Computed values

Task: estimate the DFT-PBEsol result for ZnSnF6 (space group R-3) (+3% biaxial strain in the (0001) plane).
Answer: mean atomic volume 14.3 Å3/atom
Experimentally, unstrained ZnSnF6 (R-3) has a volume of 13.55 Å³/atom (diffraction).

Q: What does DFT (LDA) give for rhombohedral Bi (space group R-3m) (+1.5% uniaxial strain along [1-100])?
A: The mean atomic volume is 33.9 Å3/atom.
Experiment gives unstrained Bi (R-3m) a volume of 34.99 Å³/atom (4 K, diffraction).

Task: estimate the vdW-DF2 result for SnGe3Si6 (space group I-4m2).
Answer: mean atomic volume 24.2 Å3/atom

Task: estimate the revPBE0 result for Cd$_{3}$Zn$_{3}$S$_{5}$Te (space group P3m1).
Answer: mean atomic volume 24.4 Å3/atom

Task: estimate the r²SCAN+rVV10 result for Ag₂HgSnTe₄ (space group I-42m).
Answer: mean atomic volume 33.3 Å3/atom

Q: What does DFT (r2SCAN) give for scandium niobium boride (ScNbB$_{2}$) (space group Amm2)?
A: The mean atomic volume is 12.3 Å3/atom.

Q: What does DFT (LDA) give for MoGeO$_{2}$ (space group C2/m) (-1% biaxial strain in the (010) plane)?
A: The mean atomic volume is 11.3 Å3/atom.

Task: estimate the PET-OMat-S (machine-learned potential) result for thallium vanadium selenide (Tl$_{3}$VSe$_{4}$) (space group I$\bar{4}$3m).
Answer: mean atomic volume 31.0 Å3/atom

Q: What does DFT (r2SCAN) give for CsH$_{2}$I (space group Pmmn) (+2.4% biaxial strain in the (001) plane)?
A: The mean atomic volume is 32.6 Å3/atom.

Task: estimate the DFT (r2SCAN) result for ordered Mg$_{0.5}$Cd$_{0.25}$Zn$_{0.25}$O (space group Cm) (+1% biaxial strain in the (001) plane).
Answer: mean atomic volume 13.0 Å3/atom

Q: What does DFT (LDA) give for AuGa$_{5}$ intermetallic (space group P$\bar{6}$2m)?
A: The mean atomic volume is 17.2 Å3/atom.

Q: What does PET-OMat-S+D3(BJ) (machine-learned potential) give for Al$_{3}$As$_{2}$Sb (space group P3m1)?
A: The mean atomic volume is 24.8 Å3/atom.

Task: estimate the PET-MAD-S 1.6+D3(BJ) (machine-learned potential) result for BeZnSnSiAs$_{4}$ (space group I$\bar{4}$).
Answer: mean atomic volume 21.6 Å3/atom

Q: What does DFT (r2SCAN) give for ordered Ti$_{2}$Mo$_{0.5}$W$_{0.5}$C$_{2}$ (space group Pm) (+1.5% biaxial strain in the (001) plane)?
A: The mean atomic volume is 11.9 Å3/atom.

Task: estimate the BEEF-vdW result for Ca$_{2}$Au$_{3}$Ga intermetallic (space group Cm).
Answer: mean atomic volume 23.3 Å3/atom

Q: What does DFT-PBEsol give for V$_{4}$W intermetallic (space group R$\bar{3}$m)?
A: The mean atomic volume is 13.5 Å3/atom.

Task: estimate the DFT-PBEsol result for ZrAuAl (space group F-43m) (+1% biaxial strain in the (001) plane).
Answer: mean atomic volume 20.5 Å3/atom

Q: What does GFN1-xTB (tight binding) give for ordered Sn$_{0.8}$Ge$_{0.1}$Si$_{0.1}$ (space group I$\bar{4}$)?
A: The mean atomic volume is 31.4 Å3/atom.

Task: estimate the DFT-PBEsol result for tetragonal zircon bismuth vanadate (space group I4$_{1}$/amd) (+4.5% uniaxial strain along [001]).
Answer: mean atomic volume 14.4 Å3/atom
As measured, unstrained BiVO4 (I41/amd) has a volume of 14.63 Å³/atom (diffraction).

Task: estimate the DFT (r2SCAN) result for MgZnPbSnS$_{4}$ (space group P2/m).
Answer: mean atomic volume 21.2 Å3/atom

Task: estimate the DFT-PBEsol result for rubidium gallium hydride (Rb$_{2}$GaH$_{5}$) (space group I4mm).
Answer: mean atomic volume 17.4 Å3/atom

Q: What does DFT (r2SCAN) give for ordered AgIn$_{0.5}$Al$_{0.5}$Te$_{2}$ (space group I$\bar{4}$)?
A: The mean atomic volume is 32.4 Å3/atom.

Task: estimate the DFT-PBEsol result for Hf$_{2}$CrMn$_{3}$ intermetallic (space group R$\bar{3}$m) (+0.75% uniaxial strain along [1-100]).
Answer: mean atomic volume 13.8 Å3/atom

Task: estimate the DFT-PBEsol result for delafossite copper aluminum oxide (space group R$\bar{3}$m) (+1.5% biaxial strain in the (10-10) plane).
Answer: mean atomic volume 10.1 Å3/atom
Experimentally, unstrained CuAlO2 (R-3m) has a volume of 10.04 Å³/atom (diffraction).